{"formula": "SnTi2Ba3O9", "sg": "P4/mmm, #123", "case": "at 4 GPa", "xc": "r²SCAN", "cell length a [Å]": 4.020, "c [Å]": 12.02, "ρ_calc [g cm⁻³]": 6.585, "mean nearest-neighbour distance [Å]": 2.151}
{"formula": "Y2GeSnO7", "sg": "Cm, #8", "case": "-1.5% biaxial strain in the (010) plane", "xc": "PBE", "cell length a [Å]": 6.812, "unit-cell parameter b [Å]": 9.601, "c [Å]": 5.198, "ρ_calc [g cm⁻³]": 4.796, "mean nearest-neighbour distance [Å]": 1.920, "shortest Ge–neighbor distance in the first coordination shell [Å]": 1.744}
{"formula": "PtTiSi", "sg": "Pnma, #62", "case": "+1.6% biaxial strain in the (001) plane", "xc": "PBE", "cell length a [Å]": 6.476, "unit-cell parameter b [Å]": 3.878, "c [Å]": 7.315, "ρ_calc [g cm⁻³]": 9.801, "mean nearest-neighbour distance [Å]": 2.485, "shortest Ti–neighbor distance in the first coordination shell [Å]": 2.648, "lab value": "PtTiSi (Pnma): a = 6.335, b = 3.801, c = 7.336 Å (powder XRD, on the paper's own axes)"}
{"formula": "NaLuNi6O8", "sg": "P1", "xc": "PBE+U", "cell length a [Å]": 5.485, "unit-cell parameter b [Å]": 5.563, "c [Å]": 5.602}
{"formula": "PbPdGd", "sg": "P6_3/mmc, #194", "xc": "PBE+U", "cell length a [Å]": 4.824, "c [Å]": 14.27}
{"formula": "CoLiCsF4", "sg": "P4/mmm, #123", "case": "at 3 GPa", "xc": "r²SCAN", "cell length a [Å]": 3.976, "c [Å]": 6.639, "ρ_calc [g cm⁻³]": 4.347, "mean nearest-neighbour distance [Å]": 2.128, "shortest Cs–neighbor distance in the first coordination shell [Å]": 3.136, "longest Cs bond length in the first coordination shell [Å]": 3.320}
{"formula": "413 MAX phase AlTi4N3", "case": "+1.5% uniaxial strain along [0001]", "xc": "PBEsol", "cell length a [Å]": 2.956, "c [Å]": 23.62, "ρ_calc [g cm⁻³]": 4.840, "mean nearest-neighbour distance [Å]": 2.172, "shortest Al–neighbor distance in the first coordination shell [Å]": 2.850, "longest Al bond length in the first coordination shell [Å]": 2.956, "lab value": "unstrained AlTi4N3 (P63/mmc): a = 2.99, c = 23.37 Å, density = 4.6 g/cm³ (polycrystal, under 1 vol% TiN)"}
{"formula": "PtCo2Fe", "sg": "Pmmm, #47", "xc": "PBEsol", "cell length a [Å]": 2.607, "unit-cell parameter b [Å]": 3.521, "c [Å]": 5.191, "ρ_calc [g cm⁻³]": 12.85, "mean nearest-neighbour distance [Å]": 2.471}
{"formula": "ordered In0.5Ga0.5Se0.5Te0.5", "sg": "Cm, #8", "case": "+0.75% biaxial strain in the (100) plane", "xc": "PBE+D3(BJ)", "cell length a [Å]": 16.69, "unit-cell parameter b [Å]": 4.087, "c [Å]": 7.015, "ρ_calc [g cm⁻³]": 5.464, "mean nearest-neighbour distance [Å]": 2.624, "shortest Se–neighbor distance in the first coordination shell [Å]": 2.526}
{"formula": "Ga2CoMn", "sg": "I4/mmm, #139", "case": "-2.25% uniaxial strain along [001]", "xc": "PBEsol", "cell length a [Å]": 3.910, "c [Å]": 6.457, "ρ_calc [g cm⁻³]": 8.520, "mean nearest-neighbour distance [Å]": 2.535, "shortest Co–neighbor distance in the first coordination shell [Å]": 2.535, "longest Co bond length in the first coordination shell [Å]": 2.765}
{"formula": "Ga5AlAs6", "sg": "Cm, #8", "xc": "PBE", "cell length a [Å]": 7.057, "unit-cell parameter b [Å]": 12.22, "c [Å]": 7.057, "ρ_calc [g cm⁻³]": 4.775, "mean nearest-neighbour distance [Å]": 2.491, "∠(a, c) of the conventional cell [degrees]": 109.5}
{"formula": "ZnGeN2", "sg": "Ima2", "case": "at 5 GPa", "xc": "r²SCAN", "cell length a [Å]": 5.480, "unit-cell parameter b [Å]": 7.083, "c [Å]": 5.214, "ρ_calc [g cm⁻³]": 5.449, "mean nearest-neighbour distance [Å]": 1.840, "shortest Zn–neighbor distance in the first coordination shell [Å]": 1.915}
{"formula": "Al2Mo3Nb3", "sg": "R32, #155", "case": "-2% biaxial strain in the (0001) plane", "xc": "PBEsol", "cell length a [Å]": 6.980, "c [Å]": 8.857, "ρ_calc [g cm⁻³]": 8.273, "mean nearest-neighbour distance [Å]": 2.563, "shortest Mo–neighbor distance in the first coordination shell [Å]": 2.498, "longest Mo bond length in the first coordination shell [Å]": 3.127}
{"formula": "NbSiC2", "sg": "R3m, #160", "xc": "PBEsol", "cell length a [Å]": 3.185, "c [Å]": 16.57, "ρ_calc [g cm⁻³]": 4.963, "mean nearest-neighbour distance [Å]": 1.954, "shortest Nb–neighbor distance in the first coordination shell [Å]": 2.040, "longest Nb bond length in the first coordination shell [Å]": 2.157}
{"formula": "tetragonal Mn2Sb", "sg": "P4/nmm", "case": "+1.5% uniaxial strain along [001]", "xc": "PBE", "cell length a [Å]": 3.890, "c [Å]": 6.560, "ρ_calc [g cm⁻³]": 7.749, "mean nearest-neighbour distance [Å]": 2.683, "shortest Sb–neighbor distance in the first coordination shell [Å]": 2.756, "longest Sb bond length in the first coordination shell [Å]": 2.798, "lab value": "unstrained Mn2Sb (C38 type, P4/nmm): a = 4.09, c = 6.57 Å; unstrained Mn2Sb (P4/nmm): density = 7 g/cm³"}
{"formula": "Ni4Cr3MgO12", "sg": "Im-3, #204", "xc": "PBE+U", "cell length a [Å]": 7.318}